Calculated properties

Calculations on HfNb3C3N in P4mm with r2SCAN yield a magnetic moment of 0.00 μ_B/atom.

Calculations on DyNi4In in F-43m, #216 with r2SCAN yield a heat of formation of -0.39 eV/atom.

Calculations on GeO2 in I-43m, #217 with HSE06 yield a theoretical E_gap of 5.83 eV. When GeO2 (amorphous) is measured, the optical gap is 5.63 eV.

With r²SCAN+rVV10, we obtain for the (101) surface of (B3P4H16)(BF4) in P1 an E_surf of 0.18 J/m².

With r2SCAN, we obtain for Mg15Ti2O14NF4 in P-3m1, #164 a reflectance contrast between polarisations at 555 nm of 15 points.

With r2SCAN, we obtain for LaY2Al9 in R-3m, #166 a minimum over directions of the phonon-limited resistivity ρ at 300 K (r2SCAN, with SOC correction if any) of 30.53 uOhm cm.

Calculations on TlCuHfTe3 in P21/m with r²SCAN+rVV10 yield a mass per unit volume of 8.00 g/cm3 and a cohesive energy of 4.07 eV/atom.

Calculations on PaNbO5 in C2/m with r2SCAN yield a mean atomic volume of 16.2 Å³ per atom.

Calculations on CdIn2SnP4 in I-4, #82 (temperature: 300) with Boltzmann equation in r²SCAN yield an isotropic average of the lattice thermal conductivity at 300 K at the r2SCAN level of 26.3 W/m-K, a smallest eigenvalue of the κL tensor at 300 K (r2SCAN-BTE) of 25.03 W/m-K, a ratio of κL in the most conductive direction to that in the least conductive at 300 K (Boltzmann transport, r²SCAN) of 1.08, a mean relative spectral width of the phonon modes at 300 K from Boltzmann transport theory at the r²SCAN level of 0.33 % and a relative coherence contribution to the lattice thermal conductivity at 300 K (BTE, r2SCAN) of 0.31 %.

With HSE06+D3, we obtain for RuO4 in P-43n a theoretical direct band gap of 3.90 eV, a mass per unit volume of 3.54 g/cm3 and a signed distance to the hull of all other phases (positive above) of 268 meV per atom. Measurements on RuO4 (brown) find a density of 3.29 g/cm³.

Calculations on pseudobrookite-type Ti3O5 with r²SCAN+U yield a magnetic moment of 0.00 μ_B/atom.

Calculations on Na4NpO5 in I4/m, #87 with r²SCAN+U yield a compression modulus of 56 GPa.

Calculations on Cd6InSb4I3 in R3, #146 (temperature: 300) with Boltzmann equation in r²SCAN+rVV10 yield an average lattice thermal conductivity at 300 K (r2SCAN+rVV10) of 0.64 W/m-K, a smallest eigenvalue of the κL tensor at 300 K (r2SCAN-BTE) of 0.61 W/m-K, a ratio of κL in the most conductive direction to that in the least conductive at 300 K (Boltzmann transport, r²SCAN) of 1.07, a mean relative spectral width of the phonon modes at 300 K from Boltzmann transport theory at the r²SCAN level of 6.17 % and a relative coherence contribution to the lattice thermal conductivity at 300 K (BTE, r2SCAN) of 23.23 %.

With r²SCAN+rVV10, we obtain for PbS2 in Pa-3, #205 a magnetic moment of 0.00 μ_B/atom.

Calculations on Sr3Hg2H4 in I4/mmm, #139 with r2SCAN yield a mean atomic volume of 20.5 Å³ per atom.

Calculations on NbV3O8 in Cm, #8 (temperature: 300) with HSE06 (remark: without scattering by spins) yield a κL along the highest-κL direction (BTE, HSE06, 300 K) of 9.52 W/m-K, a HSE06-BTE average κ_lat at 300 K with no isotope scattering of 6.81 W/m-K, a lattice thermal conductivity along the a axis at 300 K from the Boltzmann transport equation with HSE06 of 5.03 W/m-K, a κ_lat along the b axis at 300 K from the phonon Boltzmann equation in HSE06 of 9.52 W/m-K and a component of the lattice thermal conductivity tensor along c at 300 K (DFT-HSE06, BTE) of 5.73 W/m-K.

Calculations on Li2ScZr4Se8 in C2/m, #12 with r2SCAN yield a mean atomic volume of 21.2 Å³ per atom.

Calculations on CuGaSiP2S in P31 with HSE06 with spin-orbit coupling where it matters, over all directions yield an electron band mass of 0.40 m₀.

With r2SCAN, we obtain for Li2MgGa in F-43m, #216 a reflectance contrast between polarisations at 633 nm of 0 points.

Calculations on Li3N in Pm-3m with r2SCAN yield a theoretical direct band gap of 1.88 eV.

Calculations on MgCu2Sn (10-10) in P6_3/mmc, #194 with r2SCAN yield a vacuum work function of 3.82 eV.

With PBEsol, on the structure from r²SCAN+U, of the electrons alone, at long wavelengths, we obtain for zircon-type CaCrO4 a PBEsol refractive index of 1.907 and a birefringence at the GGA-PBEsol level of 0.116.

With r2SCAN, we obtain for Lu3Mg2AlTi2O12 in I4_1/acd, #142 a mass per unit volume of 6.43 g/cm3, a signed distance to the hull of all other phases (positive above) of 31 meV per atom and a cohesive energy of 6.64 eV/atom.

Calculations on YVO4 in I41/amd (temperature: 300) with r2SCAN yield a largest principal value of the r2SCAN BTE lattice thermal conductivity tensor at 300 K of 11.47 W/m-K, an isotope-pure κph at T = 300 K, averaged over directions (BTE, r2SCAN) of 9.24 W/m-K, a τ_4ph⁻¹/τ_tot⁻¹ for heat-carrying modes (r2SCAN-BTE, T = 300 K) of 7.8 %, a phonon mean free path at 50% cumulative lattice thermal conductivity at 300 K (BTE, r2SCAN) of 23.2 nm, a κL along a at 300 K (BTE, r2SCAN) of 8.10 W/m-K and a r2SCAN lattice thermal conductivity κL in the b direction at 300 K from the phonon Boltzmann equation of 8.10 W/m-K. Experiment gives it a thermal conductivity of 8.9 W/(m K) (in the basal plane, 295 K, quasi-one-dimensional flash method).

Calculations on TiTa2SbTe6 in Fmm2, #42 with HSE06 yield a theoretical E_gap of 0.78 eV.

With r²SCAN+U, we obtain for Ni2Mn2Cr2O9 in P-3c1 a theoretical E_gap of 1.53 eV.

With r2SCAN, we obtain for Ti2Nb (11-20) in P6/mmm, #191 a vacuum work function of 4.53 eV.

Calculations on InGaAl2Sb4 in I-4, #82 with r²SCAN+rVV10 yield a compression modulus of 54 GPa.

With PBEsol, we obtain for MnAg3 in Imma, #74 an intrinsic (phonon-limited) resistivity along the easy transport direction at 300 K of 10.51 uOhm cm, an abs(mean current spin polarization), e–ph scattering only of 0.00 % and a max. current spin polarization P_max over all directions (e–ph scattering only) of 0.00 %.

With r²SCAN+rVV10, we obtain for In3GeO6 (111) in Ia-3, #206 (remark: perhaps lowered by a distortion) an E_surf of 0.64 J/m².

Calculations on BaFe2Ge2 in I4/mmm (double counting: fixed, bands: r2scan, kelvin: 600, wavelength: 5000) with r²SCAN+DMFT at 600 K with a fixed double counting, paramagnetic, from the conductivity under 0.5 eV yield a DMFT plasma energy from the partial conductivity sum rule with a cutoff of 0.5 eV of 2.64 eV.

Calculations on Tb12P3Se10 in R-3m, #166 with r²SCAN, from the optical spectrum yield an ωp,intra of 3.30 eV.